Calculated properties

LiNbO3-type ZnTiO3 in R3c
functional: DFT (PBEsol)
remark: without LO-TO splitting
highest phonon wavenumber at q = 0 (without LO–TO splitting): 765 cm^-1

TiAl in P-6m2, (0001) in-plane biaxial strain of +1%
functional: DFT (PBE)
frequency of the lowest Γ-point optical mode (negative values denote imaginary frequencies): 180.3 cm^-1

tetragonal SrHfO3 in I4/mcm
functional: DFT-LDA
calculated minimum direct band gap: 4.064 eV
measured: SrHfO3 (Pnma): band gap 6.1 eV (film, spectroscopic ellipsometry)

K2TeO3 in P-3, (0001) in-plane biaxial strain of -1.5%
functional: DFT (PBEsol)
remark: without LO-TO splitting
highest phonon wavenumber at q = 0 (without LO–TO splitting): 751 cm^-1